DFT results

With r2SCAN+rVV10, we obtain for GeO6Sr2Zr (space group Amm2) an energy of formation of -3.06 eV per atom.
Calculations on β-TaNO (space group P21/c) with CHGNet 0.3.0 (machine-learned potential) yield a volume of 11.0 Å³ per atom. In the lab, it shows a volume of 10.76 Å³/atom (diffraction).
Calculations on In2GaP3 (space group P3m1) (+1.5% biaxial strain in the (0001) plane) with DFT-PBEsol yield a lattice constant a of 4.113 Å, a lattice constant c of 9.878 Å, a density of 4.501 g/cm³, a mean distance to the nearest neighbour of 2.462 Å, a shortest distance from P to its first shell of neighbours of 2.354 Å and a longest distance from P to its first shell of neighbours of 2.550 Å.
With MACE-MPA-0 (machine-learned potential), we obtain for NbZrSn2O8 (space group P-4m2) an energy of formation of -2.35 eV per atom.